| compound | symmetry | case | experimental value | functional | remark | result |
|---|---|---|---|---|---|---|
| Mg2SeTe | P4/mmm | (110) surface, 14.3 Å film | - | r2SCAN+SOC | doubtful: it includes the strain energy of another functional's geometry | specific surface energy 0.23 J/m2 |
| Sr2RuAlO6 | Fm-3m, cubic | Ba atom occupying a Sr lattice site, 1 out of 8 | - | SCAN+rVV10 | not the ground state | net spin magnetization integrated over the cell 12 μ_B; maximum local spin moment 1.915 μ_B |
| Ga4GeSb2Te | I-42m, tetragonal | Cd atom occupying a Ga lattice site, 1 out of 16 | - | PET-MAD-S 1.6 (machine-learned potential) | - | ΔE_sub 0.55 eV |
| CaMg4Ir | Pmma, orthorhombic | neutral Ir on the Mg site (site 1 of 3), pure-element reservoirs, 24-atom supercell | - | mBEEF | doubtful: it includes the strain energy of another functional's geometry | ΔE_f 0.53 eV |
| Ba3Cu2Si4 | C2/m, monoclinic | neutral Si vacancy (next to 2 Cu and 1 Si), pure-element reservoirs, 27-atom supercell | - | PBEsol | - | ΔE_f 1.71 eV |
| YRu2GeSi | - | thin (100)-oriented layer, ca. 8 Å thick, outermost ruthenium exchanged for nickel | - | SOGGA | - | WF 4.10 eV |
| Hf2Au3(100) surface | P4/nmm, tetragonal | film 5.3 angstroms in thickness | - | TM | - | DOS within ~0.2 eV of E_F 0.784 states/eV per atom |
| SrLa2O4 | Fd-3m, cubic | Ba atom occupying a La lattice site, 1 out of 8 | - | vdW-DF2 | - | net spin magnetization integrated over the cell 0.993 μ_B; maximum local spin moment 0.189 μ_B |
| Ba2GaSnAs(010) surface | P2_1/m, monoclinic | film 9.2 angstroms in thickness | - | r2SCAN | - | mean NN distance 2.776 Å; slab thickness d between the centres of the outermost atoms 7.119 Å; minimum interatomic distance 2.361 Å |
| RuIn3 | Pnma | - | - | PBEsol | - | volume per atom 20.3 Å^3/atom |
| K2AuAgO4 | Amm2, orthorhombic | - | - | PBEsol | - | Debye temperature derived from elastic moduli 221.6 K |
| IrCo8Ni3 | P3m1, trigonal | - | - | r2SCAN | - | DOS within ~0.4 eV of E_F 0.836 states/eV per atom; DOS spin polarization near E_F -60.32 %; maximum local spin moment 2.030 μ_B |
| AgGaSe2 | C2/m, monoclinic | - | AgGaSe2 (I-42d): volume 24.42 Å³/atom (diffraction) | PBEsol | - | volume per atom 19.6 Å^3/atom |
| VWFe2 | - | (110) film, about 8 Å thick, with Mn for the outermost Fe | - | r2SCAN | doubtful | calculated band gap E_g 0.00 eV |
| Li2FeBr4 | Cmmm, orthorhombic | neutral Br vacancy (4-fold site), pure-element reservoirs, 28-atom supercell | - | PBEsol | - | ΔE_f 2.04 eV |
| Pd3Ni3Ag2Sn4 | P2/m, monoclinic | neutral Pd vacancy (11-fold site), pure-element reservoirs, 24-atom supercell | - | r2SCAN | - | ΔE_f 0.54 eV |